1. Ti2Cu in P21/m: GGA-PBEsol volume per atom 14.7 Å^3/atom
2. HfAgCu in No. 107: SevenNet-l3i5 (machine-learned potential) compression modulus 117 GPa
3. AgSbS in No. 12, at p = 3 GPa: PET-MAD-S 1.6+D3(BJ) (machine-learned potential) lowest zone-center optical phonon frequency (negative if imaginary) 41.14 cm⁻¹
4. PdPtGe in No. 129: GGA-PBEsol lowest zone-center optical phonon frequency (negative if imaginary) 60.23 cm⁻¹
5. Ru2CoAl4 in R-3m: MACE-MPA-0 (machine-learned potential) (remark: without LO-TO splitting) highest phonon wavenumber at q = 0 (without LO–TO splitting) 334 cm⁻¹
6. PdPbF6 in No. 148, biaxial ε∥ = +1%, (0001) plane: r²SCAN (remark: without LO-TO splitting) highest phonon wavenumber at q = 0 (without LO–TO splitting) 557 cm⁻¹
7. ScIrGa2 in Cmcm, at 1.5 GPa: r²SCAN a 4.193 Å, lattice parameter b 9.611 Å, c-axis lattice parameter 6.558 Å, calculated density 9.465 g cm⁻³, average nearest-neighbor distance 2.585 Å, min. Ir–1NN distance 2.530 Å
8. Ta2W2Al in No. 139: GGA-PBEsol lowest zone-center optical phonon frequency (negative if imaginary) 96.08 cm⁻¹
9. hexagonal WSi2 in P6222, +2% biaxial strain in the (10-10) plane: AM05 volume per atom 13.6 Å^3/atom; vs observed: unstrained WSi2 (I4/mmm): volume = 13.48 Å³/atom (diffraction)
10. V3N in No. 182: HSE06 theoretical bandgap energy 0.00 eV; vs observed: V3N (phase not stated): band gap = 0 eV (metallic, no gap)
11. Zr3PdAl3Si2 in P-62m: GGA-PBEsol DOS near EF (about ±0.2 eV) 0.672 states/eV per atom, G_VRH 61.75 GPa, VRH-averaged elastic modulus E 161.8 GPa, C11 197.9 GPa, C12 106.1 GPa, C13 115.2 GPa
12. hafnium oxide in No. 137, +2% uniaxial deformation along [110], cell otherwise fixed: DD-r2SCANH+SOC theoretical lowest direct bandgap 7.111 eV; vs observed: unstrained HfO2 (monoclinic, P21/c): smallest direct gap = 5.61 eV (powder, 300 K, diffuse reflectance)